At the DFT (PBEsol) level, SnTiTe4 (space group Imma) shows a volume of 29.4 Å³/atom.
According to PBE+D3(BJ), zinc(II) oxide (ZnO) (space group F-43m) has a calculated smallest direct gap of 0.759 eV. Measurements on ZnO (F-43m) find a band gap of 3.27 eV (zinc blende).
According to r2SCAN meta-GGA, NiBeCsF6 (space group Imma) has a net moment of 0.00 μB/atom.
According to r2SCAN meta-GGA, Al2Ga2N2AsP (space group P2) (+1.5% biaxial strain in (001), no Poisson relaxation) has a mean distance to the nearest neighbour of 2.103 Å, a shortest distance from P to its first shell of neighbours of 2.317 Å and a longest distance from P to its first shell of neighbours of 2.335 Å.
At the WC level, B2 RhTi (space group Pm-3m) shows a volume of 14.6 Å³/atom. Experiment gives RhTi (P4/mmm) a volume of 14.95 Å³/atom (diffraction).
According to DFT (PBEsol), Ga2In3P3As2 (space group R3m) has an energy of formation of -0.24 eV/atom.
At the DFT-LDA level, PbCd3O4 (space group I4mm) (remark: doubtful: it includes the strain energy of another functional's geometry) shows an energy of formation of -0.98 eV/atom.
According to DFT (PBE), ZrTi3O8 (space group Cmmm) (+1.5% shear strain between [100] and [010]) has a hole mass (harmonic mean over directions) of 2.617 m_e.
At the DFT (PBE) level, Nd2SbO2 (space group I4/mmm) (remark: doubtful: the run may have ended in a false, metastable or unconverged electronic or spin state) shows a density of states within about 0.2 eV of the Fermi level of 2.868 states/eV per atom, a spin polarisation near the Fermi level of 94.26 % and a largest spin moment on one atom of 2.898 μB.
According to r2SCAN meta-GGA, Ti3Hf4N7 (space group C2/m) (+1% strain applied along the [010] axis) has a density of states within about 0.4 eV of the Fermi level of 0.374 states/eV per atom, an energy relative to the unstrained cell of 1.451 meV/atom and a uniaxial stress, positive in tension of 4.200 GPa.
At the r²SCAN+rVV10 level, Ga2SeS (space group P3m1) shows a calculated band gap of 1.55 eV.
At the DFT-LDA level, CrB (space group Cmcm) (+2% uniaxial strain along [010]) (remark: without LO-TO splitting) shows a top optical phonon of 854 cm-1.